Computed values

## monoclinic Mo2InLiO8 (C2/c)
GGA-PBEsol results
volume per atom: 11.4 Å3/atom
expt.: volume = 11.33 Å³/atom (diffraction)

## Cu2B3N3I2 (P321)
r2SCAN+rVV10 results
volume per atom: 17.1 Å3/atom

## orthorhombic TiHf2Si5As (Pmmn)
r2SCAN meta-GGA results
volume per atom: 16.1 Å3/atom

## monoclinic In3KCl4 (P21/m)
r2SCAN+rVV10 results
volume per atom: 29.1 Å3/atom